BaAl2B2O7 (R32): calculated and measured properties

Lattice constant a
- calculated, r2SCAN: 5.027 Å
- calculated, PBEsol: 5.011 Å
- calculated, PBE: 5.043 Å
- expt.: 5.001 Å (single crystal)

Lattice constant c
- calculated, PBE: 24.89 Å
- calculated, PBEsol: 24.54 Å
- calculated, r2SCAN: 24.47 Å
- expt.: 24.378 Å
- expt.: 24.387 Å (single crystal)

Electronic dielectric constant
- calculated, r2SCAN0: 2.3
- calculated, r2SCAN+D3(BJ): 2.411
- calculated, PBEsol: 2.54
- calculated, r2SCAN: 2.4
- calculated, HSE06: 2.34
- calculated, PBE: 2.498
- calculated, r2SCAN shifted to the HSE06 gap: 2.37
- expt.: 2.3 (along c, square of the refractive index at the longest measured wavelength)